bismuth oxyselenide (Bi$_2$O$_2$Se) [I4/mmm] / HSE06@PBE / calculated minimum direct energy gap 2.048 eV
ordered W$_{0.75}$Mo$_{0.25}$S$_{0.5}$Se$_{1.5}$ [P3m1] / PBE+D3(BJ) / atomic volume 19.2 Å³ per atom
SnAgNaCdSe$_4$ [C2], under 2 GPa pressure / PBE / atomic volume 25.8 Å³ per atom
GaIn$_2$Sb$_3$ [P3m1] / PET-OMat-S (machine-learned potential) (remark: without LO-TO splitting) / highest optical phonon frequency at Γ 191 cm⁻¹
Ga$_3$BP$_3$Sb [P3m1] / PBEsol / atomic volume 19.6 Å³ per atom
Cd3ZnS4 [Cm], -1.2% uniaxial strain along [100] / r2SCAN / harmonic mean of the directional hole effective masses 0.452 m_0 / strain energy E$_s$ 0.718 meV/atom / uniaxial normal stress (compression negative) -0.712 GPa
α-tin, under 1 GPa pressure / r2SCAN / a-axis length 6.520 Å / calculated density 5.689 g cm⁻³ / mean NN distance 2.823 Å / minimum distance from Sn to its nearest neighbors 2.823 Å / longest Sn bond length in the first coordination shell 2.823 Å / ΔV/V$_0$ -2.172 % [expt.: Sn (α (gray tin, diamond cubic), Fd-3m) at ambient pressure: density 5.77 g/cm³; Sn (α, gray (diamond structure), Fd-3m) at ambient pressure: a = 6.48 Å (298 K)]
ordered Sn$_{0.75}$Ge$_{0.25}$O [Cm] / PBE / calculated energy band gap 1.37 eV
Pb₃SSeTe [P3m1] / PBEsol / VRH shear modulus G 29.50 GPa / Hill Young's modulus E$_H$ 74.51 GPa / C11 90.17 GPa / C12 27.04 GPa / C13 40.84 GPa
RbCdBr3 [Pm-3m] / r2SCAN / enthalpy of formation -1.53 eV atom⁻¹ [expt.: RbCdBr3 (Pnma): formation enthalpy -727 kJ/mol (by solution calorimetry)]
GaAlAs2 [P3m1], +3.6% biaxial strain in the (0001) plane / PBEsol / electron effective mass m* 0.09 m_0
Ni$_2$PdPtGe$_4$ [Pm], (001) plane strained biaxially by +0.75% / PBEsol / atomic volume 14.8 Å³ per atom
HgZn$_6$Te$_7$ [R3m] / Stillinger-Weber (force field) / lowest q = 0 optical phonon frequency ν$_{opt}$ (minus sign if imaginary) 21.05 cm⁻¹
SnMoSSe3 [P3m1] / rev-vdW-DF2 / DOS within ~0.2 eV of E$_F$ 0.394 states/eV per atom
Ta$_2$TiSi$_6$ [C222], -1% [010] uniaxial strain / PBE / atomic volume 14.4 Å³ per atom
tetragonal silver niobate, (001) plane strained biaxially by +1% / LDA / calculated minimum direct energy gap 0.785 eV [expt.: unstrained AgNbO3 (Pbcm): band gap 2.8 eV (polycrystal, UV-vis absorption)]
hexagonal LiO [P63/mmc] / WC / calculated minimum direct energy gap 2.166 eV [expt.: optical gap 3.0 eV (powder, 295 K, UV/Vis diffuse reflectance)]
ordered Sc$_{0.75}$Al$_{0.25}$N [P$\bar{4}$3m] / GW (G₀W₀@PBE) / calculated minimum direct energy gap 3.498 eV
ScY$_3$Si$_6$N$_8$O$_6$ [Cm], -1% [100] uniaxial strain / SevenNet-0 (machine-learned potential) / atomic volume 11.8 Å³ per atom
PbCs$_4$Cl$_6$ [R$\bar{3}$c], (11$\bar{2}$0) plane strained biaxially by -0.8% / PET-OMAD-S (machine-learned potential) / atomic volume 36.4 Å³ per atom
CrRe$_2$ [P$\bar{3}$m1], (10$\bar{1}$0) plane strained biaxially by -2.4% / PET-MAD-S 1.6 (machine-learned potential) / atomic volume 13.5 Å³ per atom
ordered Si$_{0.5}$Ge$_{2.5}$N$_4$ [Pm] / PBEsol / atomic volume 12.2 Å³ per atom
TiRuSr$_2$O$_6$ [P4/mmm], (001) plane strained biaxially by +1.6% / TPSS (remark: doubtful) / net magnetization 0.08 μB per atom
TiLu$_2$Ba [P$\bar{6}$m2] / PET-MAD-S 1.6 (machine-learned potential) / atomic volume 29.0 Å³ per atom
ordered Sc$_{0.5}$In$_{0.5}$N [Imma] / PBE / VRH shear modulus G 105.9 GPa / Hill Young's modulus E$_H$ 265.2 GPa / highest Gamma-point phonon wavenumber of the calculated cell 569.1 cm⁻¹ / configurational energy (R$\bar{3}$m ordering taken as zero) 16.76 meV/atom / ν$_{VRH}$ 0.252 / speed of sound (longitudinal, polycrystalline) 7.094 km s⁻¹
ordered Cd$_{0.5}$Hg$_{0.5}$Se$_{0.5}$Te$_{0.5}$ [R3m] / TPSS (remark: doubtful: it includes the strain energy of another functional's geometry) / relative total energy (I$\bar{4}$m2 phase taken as zero) 8.49 meV/atom
CrPd$_3$Rb$_2$O$_6$ [R$\bar{3}$m] / PBE+U / atomic volume 17.7 Å³ per atom
C [R-3m], started as R-3m (form 2) / LCBOP (force field) (remark: doubtful: it includes the strain energy of another functional's geometry) / total energy with respect to the R$\bar{3}$m structure (form 1) 0.980 meV/atom
Mg14VGa [Amm2] / PBE+D3(BJ)-ATM (remark: doubtful: it includes the strain energy of another functional's geometry) / enthalpy of formation 0.06 eV atom⁻¹
ordered Ga$_{0.5}$Al$_{0.5}$Sb [R3m] / GW (G₀W₀@PBE) / calculated energy band gap 0.94 eV
Al$_6$Cu$_2$Ru [Cmmm] / PBE / DOS within ~0.4 eV of E$_F$ 0.439 states/eV per atom
cubic perovskite NiLaO$_3$, under 2 GPa pressure / PBE / DOS within ~0.2 eV of E$_F$ 0.261 states/eV per atom